{"formula": "PbSb₂Te₄", "case": "ultrathin sheet", "xc": "HSE03", "theoretical Eg^dir [eV]": 1.182}
{"formula": "HfZrSi₂O₈", "sg": "C222, #21", "case": "+1% strain along the [100] axis, no transverse cell relaxation", "xc": "PBE", "theoretical Eg^dir [eV]": 3.609}
{"formula": "beta-P₄S₅", "case": "under an applied pressure of 3 GPa", "xc": "rev-vdW-DF2", "theoretical Eg^dir [eV]": 1.861}
{"formula": "HfSn₂SiO₈", "sg": "C2/m, #12", "xc": "SCAN", "theoretical Eg^dir [eV]": 3.072}
{"formula": "Sr2ScNbO6", "sg": "I4/m", "xc": "HSE06", "theoretical Eg^dir [eV]": 4.505}
{"formula": "Ba2BiTaO6", "sg": "R-3", "xc": "SCAN", "theoretical Eg^dir [eV]": 2.793, "experiment": "Ba2BiTaO6 (R-3): band gap = 3.2 eV (film, 40 nm, optical absorption)"}
{"formula": "lanthanum yttrium aluminum oxide LaYAl₂O₆", "sg": "I4̄2m, #121", "case": "+1.6% strain along the [100] axis, no transverse cell relaxation", "xc": "HSE06@PBE", "theoretical Eg^dir [eV]": 5.468}
{"formula": "ZnSc2O4", "sg": "Fd-3m", "case": "-1% biaxial strain in the (001) plane", "xc": "B3LYP", "theoretical Eg^dir [eV]": 5.224}
{"formula": "HfZrGe₂O₈", "sg": "I4̄, #82", "xc": "AM05", "theoretical Eg^dir [eV]": 3.811}
{"formula": "indium gallium aluminum phosphide InGaAlP₃", "sg": "P3m1, #156", "case": "(0001) in-plane biaxial strain of -2%", "xc": "HSE06@PBE", "theoretical Eg^dir [eV]": 1.899}
{"formula": "tungsten molybdenum selenide WMoSe₄", "case": "ultrathin sheet, strained +1% along both in-plane axes", "xc": "PBE+SOC", "theoretical Eg^dir [eV]": 1.172}
{"formula": "tin titanium sulfide SnTi₃S₈", "sg": "P4̄, #81", "xc": "GW (G₀W₀@PBE)", "theoretical Eg^dir [eV]": 2.734}
{"formula": "Ba₈As₄OH₂", "sg": "I4/mmm, #139", "case": "+1% strain along the [001] axis, no transverse cell relaxation", "xc": "PBE", "theoretical Eg^dir [eV]": 0.781}
{"formula": "indium gallium phosphide InGaP₂", "sg": "P3m1, #156", "case": "[112̄0]–[11̄00] shear strain: +1.5%", "xc": "GW (G₀W₀@PBE)", "theoretical Eg^dir [eV]": 1.335, "experiment": "unstrained InGaP2 (alloy, F-43m): band gap = 1.9 eV (295 K)"}
{"formula": "erniggliite (Tl₂As₂SnS₆)", "case": "+1.5% strain along the [0001] axis, no transverse cell relaxation", "xc": "HSE06@PBE", "theoretical Eg^dir [eV]": 1.796, "experiment": "unstrained Tl2As2SnS6 (P-3): optical gap = 1.68 eV (at an unstated temperature, by diffuse reflectance)"}
{"formula": "PtZrSSe₃", "case": "ultrathin sheet, strained -0.75% along both in-plane axes", "xc": "GFN1-xTB (tight binding)", "theoretical Eg^dir [eV]": 0.734}
{"formula": "strontium barium titanium oxide SrBaTi₂O₆", "sg": "Amm2, #38", "xc": "r2SCAN", "theoretical Eg^dir [eV]": 2.751, "experiment": "SrBaTi2O6 (alloy, Pm-3m): smallest direct gap = 3.96 eV (film, optical transmittance)"}
{"formula": "tin platinum selenide SnPt₂Se₆", "case": "ultrathin sheet, strained +1% along both in-plane axes", "xc": "PBEsol", "theoretical Eg^dir [eV]": 1.315}
{"formula": "tetragonal BaTiO3", "sg": "P4mm", "case": "+2.4% uniaxial strain along [001], other dimensions held", "xc": "PBE", "theoretical Eg^dir [eV]": 2.396, "experiment": "unstrained BaTiO3 (tetragonal, P4mm): smallest direct gap = 3.13 eV (single crystal, 298 K, from k^2 extrapolation, optical absorption edge)"}
{"formula": "Cd₂HgS₂Se", "sg": "Imm2, #44", "xc": "HSE06@PBE", "theoretical Eg^dir [eV]": 1.132}
{"formula": "GaPO₄", "sg": "Pnma, #62", "xc": "PBE0@PBE", "theoretical Eg^dir [eV]": 6.637, "experiment": "GaPO4 (P3121): band gap = 7.1 eV"}
{"formula": "SiC", "sg": "P63/mmc", "xc": "HSE06@PBE", "theoretical Eg^dir [eV]": 1.561, "experiment": "SiC (3C, F-43m): smallest direct gap = 6.0 eV (298 K)"}
{"formula": "cadmium mercury sulfide CdHgS₂", "sg": "P3m1, #156", "xc": "HSE06@PBE", "theoretical Eg^dir [eV]": 1.020}
{"formula": "GeBi3SbTe7", "sg": "P3m1", "case": "+2.4% biaxial strain in the (0001) plane, other dimensions held", "xc": "HSE06@PBE", "theoretical Eg^dir [eV]": 0.805}